DFT results

- ordered Mg₀.₅Zn₀.₅Se (R3m), P = 4.5 GPa: DFT-PBEsol mean atomic volume 22.6 Å3/atom
- cubic GeTe, (001) in-plane biaxial strain of +3%, no out-of-plane cell relaxation: DFT-PBE mean biaxial stress (tension positive) 3.566 GPa
- Li3RuNi3O8 (R-3m): DFT-PBEsol average DOS within approximately ±0.4 eV of the Fermi level 0.580 states/eV per atom, spin polarization around the Fermi energy 27.46 %, largest atomic spin magnetic moment 0.802 μ_B
- MgPb₃Se₄ (R3̄m): DFT-PBE c13 37.16 GPa, c33 78.66 GPa, c44 35.52 GPa, Poisson's ratio (Voigt–Reuss–Hill average) 0.281, polycrystalline longitudinal sound velocity 3.414 km s⁻¹, transverse elastic wave velocity in the polycrystal 1.883 km s⁻¹
- HfGeSi2O8 (P3m1), at 3 GPa: DFT-PBE directionally averaged hole effective mass (harmonic mean) 1.753 mₑ
- Si₂CGe (R3m), +3% uniaxial strain parallel to [0001]: DFT-PBE a 3.388 Å, unit cell dimension c 18.53 Å, volumetric mass density 3.809 g/cm3, mean nearest-neighbour distance 2.054 Å, shortest bond length from Ge to its first coordination sphere 2.313 Å, longest Ge–X distance (X = first-shell neighbor) 2.449 Å
- BaFe₂PBi (I4mm): DFT-PBE total magnetic moment per atom 0.13 Bohr magnetons per atom
- In₃PAs₂ (P3m1), ordered, space group P3m1, 17% unlike pairs: DFT-PBEsol mean atomic volume 27.2 Å3/atom
- NiAs-type MoN, biaxially strained by +4.5% in the (0001) plane: DFT-PBE a 2.987 Å, unit cell dimension c 5.554 Å, volumetric mass density 8.510 g/cm3, mean nearest-neighbour distance 2.214 Å, shortest bond length from Mo to its first coordination sphere 2.214 Å, longest Mo–X distance (X = first-shell neighbor) 2.214 Å [measured: unstrained MoN (phase not stated): density = 9.18 g/cm³]
- SrBaNI (R3m): DFT-PBE (remark: without LO-TO splitting) highest Γ-point phonon frequency 332 1/cm
- ordered PbSn₂S₁.₅Se₁.₅ (Pm), -0.5% uniaxial strain parallel to [001]: DFT (LDA) computed lowest direct bandgap 0.355 eV
- ordered CdSe₀.₂₅Te₀.₇₅ (Cm), biaxially strained by +2.4% in the (100) plane: HSE06@PBE computed energy band gap 1.05 eV
- ordered InTe₀.₃₇₅Se₀.₃₇₅S₀.₂₅ (Pm), biaxially strained by +2% in the (001) plane: r2SCAN+D3(BJ) mean atomic volume 31.9 Å3/atom
- Zn₅CdSe₃Te₃ (P3m1): DFT-PBEsol c44 16.88 GPa, Poisson's ratio (Voigt–Reuss–Hill average) 0.328, polycrystalline longitudinal sound velocity 3.782 km s⁻¹, transverse elastic wave velocity in the polycrystal 1.915 km s⁻¹, Debye temperature derived from elastic moduli 215.7 K
- ordered Mg₀.₇₅Zn₀.₂₅O (Pm3̄m), +1.2% uniaxial strain parallel to [111]: LDA+U energy difference ΔE with respect to the unstrained lattice 1.178 meV atom⁻¹, applied uniaxial stress (σ > 0 for tension) 3.935 GPa
- WS₂, sheet: DFT-PBEsol mean nearest-neighbour distance 2.415 Å, thickness d from the bottommost to the topmost atom 3.194 Å, a 3.138 Å, ⟨d⟩ from the W site to its 6 NNs 2.415 Å
- Fe₂Ba₃O₆ (I4/mmm): PBE+U largest atomic spin magnetic moment 4.130 μ_B
- Nb₄P₂O (P6̄m2), P = 2 GPa: optB88-vdW mean atomic volume 15.9 Å3/atom
- ordered K₀.₅Na₀.₅AlTe₂ (I422): rev-vdW-DF2 computed lowest direct bandgap 1.454 eV
- GeSi₂O₆ (C2), ε = +1.6% along [001], all other strain components zero: PBE0 computed lowest direct bandgap 7.378 eV
- NiBa₃Si₂O₈ (C2/c): PBE+U total magnetic moment per atom 0.14 Bohr magnetons per atom
- L12 Ir₃Ta (Pm3̄m): DFT-PBE volumetric mass density 20.88 g/cm3, mean nearest-neighbour distance 2.772 Å, a 3.920 Å, ⟨d⟩ from the Ta site to its 12 NNs 2.772 Å [measured: density = 20.6 g/cm³ (approximate), a = 3.886 Å (diffraction)]
- ordered Cs₀.₅Rb₀.₅Br₄ (Pc): AM05 (remark: doubtful) directionally averaged hole effective mass (harmonic mean) 3.613 mₑ
- alpha-Ga, biaxially strained by +1.2% in the (100) plane: PBE+rVV10L mean atomic volume 20.0 Å3/atom [measured: unstrained Ga (Cmce): volume = 19.59 Å³/atom (diffraction)]
- AlGa₂ScO₆ (R3), biaxially strained by -0.75% in the (0001) plane: DFT-PBEsol electron band mass 0.38 mₑ
- AlGa₂Sb₃ (C2/m): DFT-PBEsol average DOS within approximately ±0.2 eV of the Fermi level 0.348 states/eV per atom
- WSeTe (P-6m2): vdW-DF-cx directionally averaged hole effective mass (harmonic mean) 0.613 mₑ
- GaScCu₂O₄ (P3̄m1): DFT-HSE06 computed lowest direct bandgap 3.657 eV
- ordered InP₀.₅As₀.₅ (P4̄m2): DFT-PBE a 4.296 Å, unit cell dimension c 6.072 Å, volumetric mass density 4.971 g/cm3, mean nearest-neighbour distance 2.616 Å
- BiAgRb₂Cl₆ (P4/mmm): DFT-PBE mean atomic volume 33.5 Å3/atom
- ordered CrW₀.₅Mo₀.₅N₂ (P3m1), ordered, space group P3m1, 4% unlike pairs: r2SCAN+rVV10 (remark: doubtful: it includes the strain energy of another functional's geometry) total energy minus that of the P3m1 configuration in which 9% of pairs are unlike 12.78 meV atom⁻¹
- gamma-CuBr (F-43m): GFN1-xTB (tight binding) K_0 51 GPa [measured: bulk modulus = 36.6 GPa (powder, high-pressure neutron diffraction)]